Simulation summary

When InY2AlN4 [P3m1] (P3m1 configuration, 10% heteroatomic pairs) is calculated with DFT-PBEsol, the cell volume per atom is 15.3 A^3/atom.
We ran DFT-PBE on TaReMo2P4 [Pmm2] ((001) biaxial strain, ε = +2%) and found that its cell volume per atom is 15.1 A^3/atom.
We ran DFT-PBE on CoNi2Al [R-3m] and found that its cell volume per atom is 11.7 A^3/atom.
When GeCuPF [P4/mmm] is calculated with DFT (r2SCAN), the cell volume per atom is 14.6 A^3/atom.
We ran GFN1-xTB (tight binding) on ordered Zr0.25Ti0.75N [C2/m] (+1.5% uniaxial deformation along [001]) and found that its cell volume per atom is 9.5 A^3/atom.
We ran DFT-PBE on Co2Ge [Pnma] and found that its cell volume per atom is 11.6 A^3/atom.
We ran PET-OMAD-S (machine-learned potential) on BaSrTi2O6 [P4mm] and found that its cell volume per atom is 12.2 A^3/atom.
As measured, FeSe2 (Pnnm) has a volume of 16.48 Å³/atom (50 K, diffraction). When marcasite-type FeSe2 [Pnnm] is calculated with DFT-PBE (remark: doubtful), the cell volume per atom is 16.7 A^3/atom.
When ordered Mg0.5Zn0.5O [Pmc21] (+0.8% uniaxial deformation along [100]) is calculated with DFT (LDA), the cell volume per atom is 11.7 A^3/atom.
When Al3B5As8 [Cm] ((010) biaxial strain, ε = +2%) is calculated with DFT (r2SCAN), the cell volume per atom is 17.9 A^3/atom.
We ran rev-vdW-DF2 on Ni11Ge2Se4 [P4mm] ((001) biaxial strain, ε = -1.2%) and found that its cell volume per atom is 13.7 A^3/atom.
We ran SevenNet-l3i5 (machine-learned potential) on Ca2SeSO2 [R3m] and found that its cell volume per atom is 20.4 A^3/atom.
When MnNiAsBr [P3m1] (pressure: 4 GPa) is calculated with SevenNet-l3i5 (machine-learned potential) (remark: doubtful: it relaxed to a cell whose proportions differ from the given one's by over 8%), the cell volume per atom is 16.5 A^3/atom.
As measured, SiC (51-layer polytype, R3m) at ambient pressure has a volume of 10.34 Å³/atom (diffraction). When 4H-SiC (pressure: 6 GPa) is calculated with Tersoff (force field), the cell volume per atom is 10.1 A^3/atom.
When Zr2GeO6 [P-3m1] is calculated with DFT-PBE, the cell volume per atom is 10.5 A^3/atom.
When ZnPtAs2 [R3m] is calculated with DFT-PBE, the cell volume per atom is 22.6 A^3/atom.
We ran BLYP on LiAgB2Si2 [P-3m1] (pressure: 1.5 GPa) and found that its cell volume per atom is 14.3 A^3/atom.
We ran DFT (LDA) on CuPt-ordered In2PAs [R3m] (-1% uniaxial strain along [0001]) and found that its cell volume per atom is 26.1 A^3/atom.
We ran DFT-PBEsol on Sc5InN6 [P2/m] ((001) biaxial strain, ε = +0.8%) and found that its cell volume per atom is 11.5 A^3/atom.
When MoMn5Ir2 [Amm2] ((010) biaxial strain, ε = -0.8%) is calculated with MACE-MPA-0 (machine-learned potential), the cell volume per atom is 12.6 A^3/atom.
We ran DFT-PBE on Y2Cu9Co3As7 [P-6] and found that its cell volume per atom is 14.9 A^3/atom.
We ran DFT (r2SCAN) on TiPtSi2 [Pmmm] and found that its cell volume per atom is 14.1 A^3/atom.
When ScTaO4 [P21] (-0.5% uniaxial deformation along [100]) is calculated with DFT-PBE, the cell volume per atom is 11.1 A^3/atom.
When Pt (Fm-3m) is measured, the volume is 15.08 Å³/atom (diffraction). We ran DFT-PBE on fcc Pt and found that its cell volume per atom is 15.6 A^3/atom.
When ordered Ge0.75Si1.25C [Pm] (pressure: 5 GPa) is calculated with DFT-PBE, the cell volume per atom is 13.2 A^3/atom.
When GeSb2Se4 [I-4m2] is calculated with DFT-PBEsol, the cell volume per atom is 25.3 A^3/atom.
We ran PBE+U on Cu2FeNiO4 [P2/c] and found that its cell volume per atom is 11.5 A^3/atom.
We ran DFT-PBE on WGeSiO6 [P2] (+3% uniaxial deformation along [001]) and found that its cell volume per atom is 16.6 A^3/atom.
We ran DFT-PBEsol on AuCuGa4 [Pmn21] and found that its cell volume per atom is 16.3 A^3/atom.
We ran GFN1-xTB (tight binding) on Ga5AlN6 [Cm] ((001) biaxial strain, ε = +2.4%) and found that its cell volume per atom is 13.3 A^3/atom.
When Cs2SnBr3I3 [Fmm2] is calculated with DFT (LDA), the cell volume per atom is 36.3 A^3/atom.
Experimentally, unstrained Li4NH (I41/a) has a volume of 9.79 Å³/atom (293 K, diffraction). When Li4NH [I41/a] ((100) biaxial strain, ε = -2%) is calculated with DFT-PBEsol, the cell volume per atom is 9.3 A^3/atom.